{"formula": "ordered Sn0.125Ge0.875", "sg": "C2/m", "case": "V(Ge)^{0} (site 2 of 5), Ge-rich environment, 32 atoms per supercell", "xc": "r2SCAN", "formation energy [eV]": 2.15}
{"formula": "LaPO4", "sg": "P6222", "case": "Si substituting for P, 1 in 6", "xc": "HSE06", "calculated widest gap near the Fermi level [eV]": 5.917, "calculated gap between filled and empty levels [eV]": 0.905, "net spin moment of the cell [μB]": 1, "largest spin moment on one atom [μB]": 0.215, "expt.": "undoped LaPO4 (P21/c): optical gap = 8.0 eV (host exciton creation energy near 10 K)"}
{"formula": "La2WMoC3", "sg": "Cm", "case": "B(C) (next to 1 Mo and 1 W), x_B = 6.67%", "xc": "HSE12", "density of states within about 0.4 eV of the Fermi level [states/eV per atom]": 0.294}
{"formula": "BaGa4O7", "sg": "Pmn21", "case": "Al(Ga) (site 1 of 2), 1 out of 16", "xc": "HSE06", "lattice constant a [Å]": 13.25, "lattice constant b [Å]": 5.291, "lattice constant c [Å]": 5.049, "mean distance from the doped site to its 4 nearest neighbours [Å]": 1.758, "change in volume per atom [%]": -0.494}
{"formula": "Pd8Al2Sb", "sg": "C2/m", "case": "(100) surface, 19.8 Å film", "xc": "optB88-vdW", "work function [eV]": 4.61}
{"formula": "HgZnSeTe", "sg": "Pm", "case": "V(Te)^{0} (next to 2 Hg and 2 Zn), 24-atom host supercell, chemical potentials taken from the elemental phases", "xc": "LDA", "remark": "doubtful: it includes the strain energy of another functional's geometry", "formation energy [eV]": 3.28}
{"formula": "MgZn3O4", "sg": "Cc", "xc": "GW (G₀W₀@r²SCAN)", "calculated widest gap near the Fermi level [eV]": 3.233, "calculated gap between filled and empty levels [eV]": 3.233, "expt.": "MgZn3O4 (alloy, P63mc): band gap = 3.83 eV (film, optical absorption)"}
{"formula": "Ca2Pt2GaSn3", "sg": "Cm", "case": "(010) surface plane, 8.7 Å thin film", "xc": "r2SCAN", "calculated band gap [eV]": 0.00}
{"formula": "ScPdCuSn", "sg": "F-43m", "case": "Si substituting for Sn, 1 in 8", "xc": "r2SCAN", "density of states within about 0.4 eV of the Fermi level [states/eV per atom]": 0.332}
{"formula": "Hf3PdNi2Al3", "sg": "P-62m", "case": "Co(Ni), x_Co = 25%", "xc": "HSE06", "density of states within about 0.4 eV of the Fermi level [states/eV per atom]": 0.304}
{"formula": "Hf3Zr2S6Se4", "sg": "P3m1", "case": "V(Hf)^{0} (next to 6 S), 45-atom host supercell, chemical potentials taken from the elemental phases", "xc": "HSE06+D3(BJ)", "remark": "doubtful: it includes the strain energy of another functional's geometry", "formation energy [eV]": 7.79}
{"formula": "Ag4TeSe5", "sg": "I4/m", "case": "(110) surface, 12.3 Å film", "xc": "HSE06", "density of states within about 0.2 eV of the Fermi level [states/eV per atom]": 0.419}
{"formula": "Rb2ZnGeSe4", "sg": "I-42m", "case": "Li(Zn), 1 out of 4", "xc": "r2SCAN", "lattice constant a [Å]": 8.259, "lattice constant c [Å]": 6.699, "mean distance from the doped site to its 4 nearest neighbours [Å]": 2.651, "change in volume per atom [%]": 0.316}
{"formula": "Na2BaMgP2O8", "sg": "P-3", "case": "S(O) (5-fold site), 1 out of 24", "xc": "vdW-DF-C09", "remark": "doubtful: it includes the strain energy of another functional's geometry", "substitution energy [eV]": 3.19}
{"formula": "PbFe2HfO6", "sg": "Pmn21", "xc": "HSE06", "remark": "not the ground state", "calculated band gap [eV]": 1.87}
{"formula": "ordered In0.75Ga0.25As", "sg": "Amm2", "case": "Cd(In) (site 2 of 4), 1 out of 12", "xc": "HSE06", "calculated widest gap near the Fermi level [eV]": 0.347, "calculated gap between filled and empty levels [eV]": 0.000, "expt.": "undoped In0.75Ga0.25As (alloy, F-43m): band gap = 0.57 eV (13 K, photoluminescence)"}
{"formula": "Sc6GeSe2S3", "sg": "C2/m", "case": "(010) surface plane, 16.8 Å thin film", "xc": "HSE06", "density of states within about 0.2 eV of the Fermi level [states/eV per atom]": 0.382}
{"formula": "Ni8Sb", "sg": "I4/mmm", "case": "(100) surface, 11.3 Å film", "xc": "PBEsol", "surface energy [J/m2]": 2.48}
{"formula": "ZrS2", "case": "vanadium-on-zirconium substitution in a sheet, x_V = 25%", "xc": "PBEsol", "remark": "doubtful", "work function [eV]": 5.84}
{"formula": "Li3RuO4", "sg": "P2/c", "case": "Cl(O) (next to 5 Li and 1 Ru), 1 out of 16", "xc": "LDA", "net spin moment of the cell [μB]": 1.001, "largest spin moment on one atom [μB]": 1.620}
{"formula": "HgZn2Se2Te", "sg": "P3m1", "case": "(11-20) surface plane, 6.3 Å thin film", "xc": "HISS", "ionization potential [eV]": 6.24}
{"formula": "NbVMo2", "sg": "Fm-3m", "case": "Mo(Nb)^{0}, supercell of 32 atoms", "xc": "r2SCAN", "mean outward shift of the defect site's first shell of neighbours [Å]": -0.025, "largest shift of a host atom [Å]": 0.025}
{"formula": "Cu3SbS4", "sg": "Pmn21", "case": "Mg(Cu) (site 1 of 2), 1 out of 12", "xc": "PBEsol", "substitution energy [eV]": -1.66}
{"formula": "HfTiNbPd", "sg": "P4mm", "xc": "r2SCAN", "volume [Å³/atom]": 17.6}
{"formula": "WMoSi4C6", "sg": "P3m1", "xc": "TM", "density of states within about 0.4 eV of the Fermi level [states/eV per atom]": 0.313}
{"formula": "Cs2LuAgCl6", "sg": "Fm-3m", "case": "V(Lu)^{0}, 40-atom host supercell, chemical potentials taken from the elemental phases", "xc": "HSE06", "remark": "doubtful: it includes the strain energy of another functional's geometry", "formation energy [eV]": 10.83}
{"formula": "In3SnBi", "sg": "C2/m", "case": "Ga(In) (next to 3 Bi, 6 In and 3 Sn), 1 out of 18", "xc": "PBEsol", "remark": "doubtful", "density of states within about 0.4 eV of the Fermi level [states/eV per atom]": 0.450}
{"formula": "TaMo3S4Te4", "sg": "Pm", "case": "Sb(Te) (site 3 of 4), 1 out of 8", "xc": "r²SCAN+rVV10", "lattice constant a [Å]": 5.843, "lattice constant b [Å]": 3.346, "lattice constant c [Å]": 13.72, "mean distance from the doped site to its 3 nearest neighbours [Å]": 2.804, "change in volume per atom [%]": -0.292}
{"formula": "Cs2IrClBr5", "sg": "I4mm", "case": "(100) surface plane, 14.7 Å thin film", "xc": "r²SCAN+D3(BJ)-ATM", "largest spin moment on one atom [μB]": 0.641}
{"formula": "NaPSe3", "sg": "P-1", "case": "(100) surface plane, 11.8 Å thin film", "xc": "PBEsol", "electron affinity [eV]": 4.26}
{"formula": "Sn2PtS6", "sg": "C2/m", "xc": "r²SCAN+D3(BJ)", "volume [Å³/atom]": 21.6}
{"formula": "MgZnS2", "sg": "P-4m2", "case": "In substituting for Mg, 1 in 8", "xc": "LDA", "net spin moment of the cell [μB]": 0.921, "largest spin moment on one atom [μB]": 0.163}